formula	symmetry	case	theory	remark	result	observed
monoclinic Ga<sub>7</sub>P<sub>2</sub>Sb<sub>5</sub>	Cm	Zn<sub>Ga</sub> (site 1 of 7), 1 of 21 replaced	DFT-LDA	-	calculated gap between filled and empty levels 0.000 eV	-
monoclinic VAgSrO<sub>4</sub>	P2<sub>1</sub>/m	Zn<sub>Ag</sub>, 1 of 4 replaced	GGA-PBEsol	-	lattice constant a 5.578 Å; lattice constant b 6.092 Å; lattice constant c 6.682 Å; mean distance from the doped site to its 4 nearest neighbours 2.005 Å; change in volume per atom -2.016 %	-
tetragonal Rh<sub>3</sub>Si	I4/mcm	(101) surface plane, d<sub>slab</sub> = 6.5 Å	GGA-PBEsol	-	work function 5.01 eV	-
hexagonal W<sub>2</sub>TiMoTe<sub>8</sub>	P-6m2	neutral Te self-interstitial (Te<sub>i</sub>), 36-atom cell	HSE06 hybrid DFT	doubtful: the cells may differ in a second way, such as a distortion that only some of them made, so their differences needn't come from the stated change	density of states within about 0.4 eV of the Fermi level 0.133 states/eV per atom	-
monoclinic Ga<sub>2</sub>La<sub>5</sub>	C2/c	(001) surface plane, d<sub>slab</sub> = 8.7 Å	HSE06 hybrid DFT	doubtful: the cells may differ in a second way, such as a distortion that only some of them made, so their differences needn't come from the stated change	density of states within about 0.2 eV of the Fermi level 0.934 states/eV per atom	-
rhombohedral ZnNi<sub>2</sub>PdSc<sub>4</sub>	R-3m	-	HSEsol	-	density of states within about 0.2 eV of the Fermi level 0.587 states/eV per atom	-
Au2Cu3	Immm	-	r2SCAN meta-GGA	-	formation energy -0.01 eV per atom	-
trigonal WNbSi<sub>2</sub>C<sub>4</sub>	P3m1	-	r2SCAN meta-GGA	-	density of states within about 0.2 eV of the Fermi level 0.325 states/eV per atom	-
tetragonal FeNi	I4<sub>1</sub>/amd	(101) surface plane, d<sub>slab</sub> = 12.5 Å	r2SCAN meta-GGA	-	mean distance to the nearest neighbour 2.446 Å; distance between the film's outermost nuclei 11.59 Å; shortest distance between two atoms 2.394 Å	-
monoclinic SnIn<sub>5</sub>Ag<sub>2</sub>	Cm	-	HSEsol	-	density of states within about 0.2 eV of the Fermi level 0.337 states/eV per atom	-
orthorhombic AlGa<sub>2</sub>Hf<sub>2</sub>	Fdd2	(100) surface plane, d<sub>slab</sub> = 9.3 Å	GGA-PBEsol	-	density of states within about 0.2 eV of the Fermi level 0.652 states/eV per atom	-
monoclinic Zn<sub>2</sub>MgO<sub>3</sub>	P2<sub>1</sub>/m	-	r2SCAN0	-	calculated widest gap near the Fermi level 4.894 eV; calculated gap between filled and empty levels 4.894 eV	Zn2MgO3 (alloy, P63mc): band gap 3.99 eV (film, optical transmission)